First-principles data

Formula; Space group; Case; Theory; Result; experiment
GeBi₂Te₄; -; two-dimensional structure; HSE06@PBE; computed minimum direct band gap 1.516 eV; -
Mg₂ZrSnO₆; P4/mmm, No. 123; -; SevenNet-l3i5 (machine-learned potential); "Hill shear modulus 62.75 GPa; aggregate Young's modulus Y (VRH) 166.3 GPa; elastic stiffness coefficient c11 241.9 GPa; elastic stiffness coefficient c12 160.0 GPa; elastic stiffness coefficient c13 84.85 GPa; elastic stiffness coefficient c33 286.4 GPa"; -
W₄MoN₅; P6̄m2, No. 187; biaxially strained by -1.6% in the (0001) plane; DFT (PBEsol); mean atomic volume 9.9 A^3/atom; -
Ti3Ag; Pm-3m; -; MACE-MPA-0 (machine-learned potential); mean atomic volume 17.1 A^3/atom; Ti3Ag (P4/mmm): volume = 17.31 Å³/atom (diffraction)